{"compound": "rhombohedral LaSb5O12", "space_group": "#166", "method": "HSE06@PBE", "calculated smallest direct gap [eV]": 4.737}
{"compound": "rhombohedral Ba2BiTaO6", "space_group": "#148", "experimental value": "Ba2BiTaO6 (R-3): band gap 3.2 eV (film, 40 nm, optical absorption)", "method": "PBE0@PBE", "calculated band gap [eV]": 4.37}